Calculated properties

rhombohedral LaAlO3, (0001)-plane biaxial strain: -3% by HSE06 => calculated smallest direct gap 4.901 eV [experiment: unstrained LaAlO3 (R-3c): band gap = 5.6 eV (single crystal, optical measurement)]